Task: estimate the hybrid DFT (HSE06) result for UGeTe [I4/mmm, No. 139].
Answer: cell volume per atom 25.0 Å3/atom
Experiment gives it a volume of 24.73 Å³/atom (diffraction).